- BeCu<sub>2</sub>GeTe<sub>4</sub> (I-42m): r²SCAN+SOC ΔH<sub>f</sub> -0.18 eV atom⁻¹
- SrCdBiF (P4/nmm), +2% uniaxial strain along [110]: PBEsol (remark: without LO-TO splitting) highest phonon wavenumber at q = 0 (without LO–TO splitting) 219 cm-1
- KAg<sub>3</sub>HfSe<sub>4</sub> (P-43m): PBEsol lowest Γ-point phonon frequency excluding acoustic modes (imaginary reported as negative) 38.83 cm-1, ⟨ε<sub>∞</sub>⟩ 5.425, polarization-averaged long-wavelength refractive index 2.329, birefringence (n<sub>e</sub> − n<sub>o</sub>) 0.000
- S (sulphur) (P3<sub>2</sub>21), +3.6% shear strain between [1-100] and [11-20]: HSE06+D3 calculated energy gap 3.44 eV [lab value: unstrained S (orthorhombic, Fddd): band gap 2.6 eV]
- BaSnS<sub>3</sub> (R-3c): r²SCAN+D3(BJ)-ATM ΔH<sub>f</sub> -1.32 eV atom⁻¹
- Ca<sub>2</sub>Ir (Fm-3m): mBEEF near-Fermi-level density of states (DOS, window half-width ≈ 0.2 eV) 0.821 states/eV per atom, average electron speed at the Fermi level 3.806 10⁵ m/s
- Fr<sub>5</sub>CuO<sub>2</sub>Te (P4/mmm), -3% biaxial strain in the (110) plane: r²SCAN volume per atom 39.1 A^3/atom
- Cd<sub>7</sub>Se<sub>5</sub>Te<sub>2</sub> (R3m): HSE06 calculated energy gap 0.92 eV
- BS (boron monosulfide) (R3m): HSE06 calculated energy gap 2.92 eV [lab value: BS (rhombohedral layered r-BS, R-3m): band gap 3.1 eV (powder, 300 K, UV-visible absorption spectroscopy)]
- 15R-SiC (R3m), +1.6% biaxial strain in the (11-20) plane, other dimensions held: HSE06 calculated energy gap 2.72 eV [lab value: unstrained SiC (15R, R3m): band gap 3.05 eV (indirect, exciton gap)]
- In<sub>2</sub>CuGa<sub>3</sub>O<sub>6</sub> (C2/m), +1.5% biaxial strain in the (001) plane: LDA near-Fermi-level density of states (DOS, window half-width ≈ 0.4 eV) 0.217 states/eV per atom
- MoHfTaC<sub>3</sub> (Imm2): HSEsol near-Fermi-level density of states (DOS, window half-width ≈ 0.2 eV) 0.310 states/eV per atom